Calculated properties

Formula	Symmetry	Method	Result	measured
red zinc diphosphide	-	r2SCAN shifted to the HSE06 gap	refractive index at 589 nm (across c) 3.27; refractive index at 589 nm (along c) 3.17	refractive index 3.28 (single crystal, at 632.8 nm, in the basal plane, 293 K), refractive index 3.115 (single crystal, at 632.8 nm, along c, 293 K)
TlCdO<sub>5</sub>P	C2/c, #15	r2SCAN shifted to the HSE06 gap	refractive index at 589 nm (nearly perpendicular to the bc plane) 1.85; refractive index at 589 nm (along b) 1.96; refractive index at 589 nm (at 5° from c) 1.97	-
UTl<sub>2</sub>S<sub>2</sub>Br<sub>4</sub>	C2/m, #12	r2SCAN+rVV10 shifted to the HSE06 gap	refractive index at 589 nm (along b) 2.32; refractive index at 589 nm (at 27° from c) 2.37; refractive index at 589 nm (at 11° from a) 2.56	-
CsNa2GdBr6	R3	r2SCAN+rVV10 shifted to the HSE06 gap	refractive index at 589 nm (across c) 1.70; refractive index at 589 nm (along c) 1.71	-